Calculated properties

Tl3VSe4 (I-43m), +3% biaxial strain in the (111) plane
functional: HSE06
calculated smallest direct gap: 2.291 eV

Li$_6$OTe$_2$ (Fm$\bar{3}$m, no. 225)
functional: evGW0@PBEsol
calculated smallest direct gap: 2.353 eV

CdZn$_3$Hg$_2$S$_5$Se (Cm, no. 8), +1.2% biaxial strain in the (001) plane
functional: LDA
calculated smallest direct gap: 0.247 eV

GaAl$_2$P$_2$Sb (Imm2, no. 44)
functional: LDA
calculated smallest direct gap: 0.671 eV

ZrTi$_3$S$_7$Se (P3m1, no. 156), on the lattice of ZrSn3S7Se
functional: rVV10
remark: doubtful: the gap is so narrow that the bands may be crossed or inverted
calculated smallest direct gap: 0.140 eV

alpha-quartz SiO2 (P3221), +1% biaxial strain in the (0001) plane
functional: DD-PBE0
calculated smallest direct gap: 10.65 eV
experiment: unstrained SiO2 (P42/mnm): optical gap = 8.75 eV (single crystal, 290 K, optical absorption threshold)

Mg$_2$Zn$_2$Se$_3$Te (Pm, no. 6)
functional: mBJ
calculated smallest direct gap: 2.636 eV

Pb$_3$ZnSe$_4$ (I$\bar{4}$2m, no. 121), on the lattice of Hg3ZnSe4
functional: MS-B86bl
calculated smallest direct gap: 0.174 eV

orthorhombic V$_2$O$_5$ (Pmmn, no. 59), +3% biaxial strain in the (100) plane, other dimensions held
functional: HSE06
calculated smallest direct gap: 3.823 eV
experiment: unstrained V2O5 (Pmmn): smallest direct gap = 2.3 eV (powder, diffuse reflectance)

MgTiF$_6$ (Fm$\bar{3}$m, no. 225), on the lattice of MgHfF6
functional: r2SCAN0
calculated smallest direct gap: 7.836 eV

chalcopyrite ZnGeAs$_2$
functional: LDA
calculated smallest direct gap: 0.221 eV
experiment: band gap = 1.15 eV

BaHfSe$_3$ (P$\bar{1}$, no. 2)
functional: r2SCAN
calculated smallest direct gap: 0.473 eV

CuGaSSe (I2$_1$2$_1$2$_1$, no. 24)
functional: PBE0
calculated smallest direct gap: 2.389 eV
experiment: CuGaSSe (I-42d): band gap = 2.08 eV (experimental value quoted from Samanta)

LiIrS$_2$ (P6$_3$/mmc, no. 194)
functional: HSE06
calculated smallest direct gap: 2.013 eV

Pb$_4$S$_3$Te (C2/m, no. 12)
functional: LDA
calculated smallest direct gap: 0.442 eV

Sn$_3$Ge$_3$N$_8$ (R$\bar{3}$m, no. 166)
functional: r2SCANh
calculated smallest direct gap: 2.080 eV

Li$_3$Cl$_2$At (Imm2, no. 44), +2.4% biaxial strain in the (001) plane, other dimensions held
functional: PBEsol
calculated smallest direct gap: 3.217 eV

CaMoO$_4$ (Cmcm, no. 63)
functional: DD-PBE0
calculated smallest direct gap: 6.276 eV
experiment: CaMoO4 (I41/a): band gap = 4.76 eV (single crystal, optical absorption edge)

Sc$_2$AsPSe$_6$Te$_2$ (P1, no. 1)
functional: HSE06
calculated smallest direct gap: 1.154 eV

Ca$_2$VAsO$_7$ (Cm, no. 8), +1% uniaxial strain along [100]
functional: HSE06
calculated smallest direct gap: 5.415 eV

tetragonal PtS
functional: M08-HX
calculated smallest direct gap: 4.662 eV
experiment: band gap = 0.64 eV (tetragonal, B17, polycrystal, thermal gap, p-type)

Al$_3$BP$_4$ (Amm2, no. 38)
functional: HSE06
calculated smallest direct gap: 1.752 eV

CdHgS$_2$ (C2, no. 5)
functional: r2SCAN+D3(BJ)-ATM
calculated smallest direct gap: 1.233 eV

NaBZrO$_4$ (I$\bar{4}$, no. 82)
functional: HSE06
calculated smallest direct gap: 6.007 eV